Computed values

PBE run on GaAl3PAs3 [Cm], (010) surface, 6.0 Å film finished: EA = 5.0 eV
r2SCAN run on Cs2Pd2PtSe4 [Fmmm, no. 69] finished: ΔH_mix relative to Cs2Pd3Se4 (Fmmm) and Cs2Pt3Se4 (Fmmm) = -3.746 meV per atom
PBE run on CHfMo [P3m1, no. 156], O on the C site (OC), 1 out of 9 finished: substitution energy E_sub = -2.2 eV
r2SCAN run on orthorhombic GeS [Pnma, no. 62], ultrathin sheet, 3 layers thick finished: calculated E_gap = 1.6 eV; vs measured: GeS (Pnma): band gap 1.6 eV (nanostructure, 60 layers, absorption edge)
PBEsol run on N2OSiTi [Cc, no. 9] finished: εs = 9
r2SCAN+SOC run on rock-salt HfC [Fm-3m], (001) surface, 13.9 Å film finished: DOS near EF (about ±0.2 eV) = 0.113 states/eV per atom
r2SCAN run on HfN6Nb4Ta [Pm, no. 6] finished: cell parameter a = 2.994 Å, unit-cell edge length b = 5.563 Å, c = 7.917 Å
r2SCAN run on BiBr9Cs3Sb [P3m1, no. 156] (remark: doubtful: it includes the strain energy of another functional's geometry) finished: ΔH_mix relative to Cs3Bi2Br9 (P-3m1) and Cs3Sb2Br9 (P-3m1) = -0.187 meV per atom